At the r2SCAN+rVV10 level, the potassium platinum telluride K<sub>2</sub>PtTe<sub>2</sub> (space group Immm, No. 71) shows a formation energy from the elements of -0.93 eV per atom.

According to r2SCAN+rVV10, the indium gallium sulfide InGaS<sub>3</sub> (space group R3m, No. 160) has a formation energy from the elements of -0.78 eV per atom.

According to r²SCAN, Y-211 (Y211) has a formation energy from the elements of -2.99 eV per atom. As measured, it has a formation enthalpy of -2660 kJ/mol (orthorhombic Pnma, 298 K, dissolution calorimetry).

At the r2SCAN+U level, the lithium cobalt oxide Li<sub>2</sub>CoO<sub>3</sub> (space group C2/m, No. 12) shows a formation energy from the elements of -1.68 eV per atom.